r2SCAN+rVV10 predicts that PaBr2Cl [Imm2, no. 44] has a volume of 30 Å^3/atom.
DFT-r2SCAN predicts that Sn2Rh3Ge [Cmcm, no. 63] has a volume of 18 Å^3/atom.
DFT-r2SCAN gives YMgAu2Ga2 [P-3m1] a volume of 19 Å^3/atom.
DFT-r2SCAN gives BaLaNi2 [Amm2] a volume of 27 Å^3/atom.
DFT-r2SCAN predicts that Rh2MnCr [P4/mmm, no. 123] has a volume of 14 Å^3/atom.
r2SCAN+rVV10 predicts that Pu2BiK3Se6 [C2/m, no. 12] has a volume of 30 Å^3/atom.
DFT-r2SCAN predicts that BaNpTiO6 [P-31c] has a volume of 16 Å^3/atom.
DFT-r2SCAN gives La2SrGe6 [P6/mmm, no. 191] a volume of 25 Å^3/atom.
r2SCAN+rVV10 predicts that Ag2K2GeBr6 [C2/m, no. 12] has a volume of 31 Å^3/atom.
DFT-r2SCAN gives Zn2Pt5Ba5 [C2/m, no. 12] a volume of 28 Å^3/atom.
r2SCAN+rVV10 gives Fr2InGaI6 [Fm-3m] a volume of 43 Å^3/atom.
r2SCAN+rVV10 gives barium orthothiosilicate [P21/c, no. 14] a volume of 27 Å^3/atom.
DFT-r2SCAN gives AgMg3Sc4 [P4/mmm, no. 123] a volume of 22 Å^3/atom.
DFT-r2SCAN gives Ag4PdMg5 [P4/mmm, no. 123] a volume of 18 Å^3/atom.
DFT-r2SCAN predicts that VMgB4 [P6/mmm, no. 191] has a volume of 9 Å^3/atom.
r2SCAN+rVV10 predicts that MnCd4SeS4 [I-4, no. 82] has a volume of 25 Å^3/atom.
r2SCAN+rVV10 predicts that ScY3Cs4Se8 [R-3m, no. 166] has a volume of 31 Å^3/atom.
DFT-r2SCAN gives W2Ni3Si [Amm2] a volume of 12 Å^3/atom.
DFT-r2SCAN predicts that InHf3C2 [P63/mmc, no. 194] has a volume of 16 Å^3/atom.
DFT-r2SCAN gives ScPdNdSe3 [P21/m, no. 11] a volume of 22 Å^3/atom.
DFT-r2SCAN gives U2Re3Si5 [P4/mnc] a volume of 17 Å^3/atom.
DFT-r2SCAN gives A15 Nb3Ga [Pm-3n] a volume of 17 Å^3/atom. Experimentally, it has a volume of 17.21 Å³/atom (diffraction).
DFT-r2SCAN gives Pd4Mg3Si [I4/mmm, no. 139] a volume of 15 Å^3/atom.
r2SCAN+rVV10 gives C12H12N6O8 [P21/c] a volume of 9 Å^3/atom. In the lab, it shows a volume of 9.86 Å³/atom (293 K, diffraction).